Calculated properties

TaV₂Al in Fm3̄m, cubic / DFT-r2SCAN / magnetization M 0.00 μB per atom
InSb₀.₁₂₅As₀.₈₇₅–In₀.₃₇₅Al₀.₆₂₅As₀.₈₁₂₅Sb₀.₁₈₇₅ heterointerface, (001) orientation, at the in-plane lattice constant of GaSb / HSE06 with spin–orbit coupling / conduction band offset ΔEc (positive if lower in InSb0.125As0.875) 0.763 eV / valence band offset ΔEv (positive if lower in In₀.₃₇₅Al₀.₆₂₅As₀.₈₁₂₅Sb₀.₁₈₇₅) 0.128 eV / calculated Eg(InAs₀.₈₇₅Sb₀.₁₂₅) 0.135 eV / calculated Eg(In₀.₃₇₅Al₀.₆₂₅As₀.₈₁₂₅Sb₀.₁₈₇₅) 1.03 eV
GaF₃(011̄2)/ZnO(101̄0) stack / r²SCAN+rVV10 / work per unit area to separate the interface into two free surfaces 0.989 J m-2 / shortest interatomic distance across the interface 1.94 Å / dipole-induced potential shift at the interface 1.85 eV
AlTi₄N₃(0001)/cubic NbN(100) stack / r²SCAN+rVV10 / work per unit area to separate the interface into two free surfaces 3.51 J m-2 / shortest interatomic distance across the interface 2.07 Å / contact potential difference Φ(AlTi₄N₃) − Φ(NbN) 1.63 eV
AgSbO₃–NaSbO₃ heterointerface, (001) orientation, at the in-plane lattice constant of LaAl₀.₅Ga₀.₅O₃ / a dielectric-dependent hybrid with spin–orbit coupling / valence band offset ΔEv (positive if lower in NaSbO₃) 1.53 eV / calculated Eg(AgSbO₃) 1.14 eV / calculated Eg(NaSbO₃) 3.76 eV
YAg(110)/TbHg(110) stack / r²SCAN+rVV10 / work per unit area to separate the interface into two free surfaces 2.40 J m-2 / shortest interatomic distance across the interface 3.11 Å / contact potential difference Φ(YAg) − Φ(TbHg) -0.377 eV
Au(111)/BeTe(111)A, coincidence cell 4 / r²SCAN+rVV10 with HSE06 band edges (remark: this method failed a lab check: a barrier's change between two metals on one substrate) / n-SBH 1.83 eV / p-SBH 0.558 eV
Ba₂TiO₄ in I4/mmm, tetragonal / DFT-r2SCAN / V/N 15.3 A^3/atom [expt.: Ba2TiO4 (P21/c): volume = 17.65 Å³/atom (diffraction)]
NaPaN₂ in R3̄m, rhombohedral, partner: Mg(0001) / r²SCAN+rVV10 / work of adhesion to Mg(0001) (r2SCAN+rVV10) 0.37 J m-2
Mo(100)/Y₆WO₁₂(011̄2) stack / r²SCAN+rVV10 (remark: this method failed a lab check: work of separation) / work per unit area to separate the interface into two free surfaces 1.77 J m-2
NaCl(110)/RbLaO₂(101̄4) stack / r²SCAN+rVV10 / work per unit area to separate the interface into two free surfaces 0.405 J m-2 / shortest interatomic distance across the interface 2.39 Å / dipole-induced potential shift at the interface 1.27 eV
BeO(101̄0)/AlN(101̄0) stack / r²SCAN+rVV10 / work per unit area to separate the interface into two free surfaces 1.25 J m-2 / shortest interatomic distance across the interface 1.69 Å / dipole-induced potential shift at the interface -0.204 eV
SrS(100)/MoSe₂(0001) interface / r²SCAN+rVV10 with HSE06 band edges / valence band offset ΔEv (positive if lower in MoSe₂) 0.227 eV / conduction band offset ΔEc (positive if lower in MoSe₂) 2.24 eV
NiCuAl₃ in P3m1, trigonal / DFT-PBEsol / density ρ 4.84 g/cm^3 / signed distance to the hull of all other phases (positive above) -9 meV atom⁻¹ / total density of states (TDOS) at EF 0.20 per eV per atom
FePt(001)/MgH₂(110) stack, coincidence cell 3 / r²SCAN+rVV10 / shortest interatomic distance across the interface 1.61 Å / dipole-induced potential shift at the interface 0.629 eV
CrB-type ScSi in Cmcm, orthorhombic / DFT-r2SCAN / magnetization M 0.00 μB per atom
CaZn₂P₂(0001)/SrZn₂P₂(0001) stack / r²SCAN+rVV10 / work per unit area to separate the interface into two free surfaces 1.47 J m-2 / shortest interatomic distance across the interface 2.48 Å / dipole-induced potential shift at the interface 0.0736 eV
Re20Zn3Al7 in P4/mmm / DFT-r2SCAN / density ρ 16.02 g/cm^3 / signed distance to the hull of all other phases (positive above) 43 meV atom⁻¹ / cohesive energy (E_coh) 6.09 eV/atom / total density of states (TDOS) at EF 0.46 per eV per atom
hexagonal GaN(112̄0)/SiO₂(101) (P4₁2₁2) interface, coincidence cell 2 / r²SCAN+rVV10 with HSE06 band edges / valence band offset ΔEv (positive if lower in SiO₂) 1.96 eV / conduction band offset ΔEc (positive if lower in SiO₂) -2.40 eV [expt.: the interface of GaN with SiO2: valence band offset = 2 eV (GaN's edge is the higher, plasma oxidation of Si, XPS); the interface of GaN with SiO2 (amorphous): conduction band offset = 3.6 eV (in size, film)]
hexagonal BN(0001)/DyCl₃(010) stack / r²SCAN+rVV10 / work per unit area to separate the interface into two free surfaces 0.264 J m-2 / shortest interatomic distance across the interface 3.16 Å / dipole-induced potential shift at the interface -0.0355 eV
Li₂Se(111)/RbTbSe₂(0001) stack / r²SCAN+rVV10 / work per unit area to separate the interface into two free surfaces 0.319 J m-2 / shortest interatomic distance across the interface 2.82 Å / dipole-induced potential shift at the interface 1.61 eV
Pd₅B₂(100)/TiO₂(100) (P4₂/mnm) stack / r²SCAN+rVV10 / shortest interatomic distance across the interface 1.35 Å / dipole-induced potential shift at the interface -0.646 eV
In₀.₈₁₂₅Ga₀.₁₈₇₅As₀.₆₈₇₅P₀.₃₁₂₅–In₀.₂₅Al₀.₆₈₇₅Ga₀.₀₆₂₅As heterointerface, (001) orientation, at the in-plane lattice constant of InP / HSE06 with spin–orbit coupling / conduction band offset ΔEc (positive if lower in In₀.₈₁₂₅Ga₀.₁₈₇₅As₀.₆₈₇₅P₀.₃₁₂₅) 0.753 eV / valence band offset ΔEv (positive if lower in In₀.₂₅Al₀.₆₈₇₅Ga₀.₀₆₂₅As) 0.218 eV / calculated Eg(In₀.₈₁₂₅Ga₀.₁₈₇₅As₀.₆₈₇₅P₀.₃₁₂₅) 0.728 eV / calculated Eg(In₀.₂₅Al₀.₆₈₇₅Ga₀.₀₆₂₅As) 1.70 eV
ZnSb₂O₆(100)/Ba₂SnO₄(001) interface / r²SCAN+rVV10 with HSE06 band edges / valence band offset ΔEv (positive if lower in Ba₂SnO₄) -2.48 eV / conduction band offset ΔEc (positive if lower in Ba₂SnO₄) -4.09 eV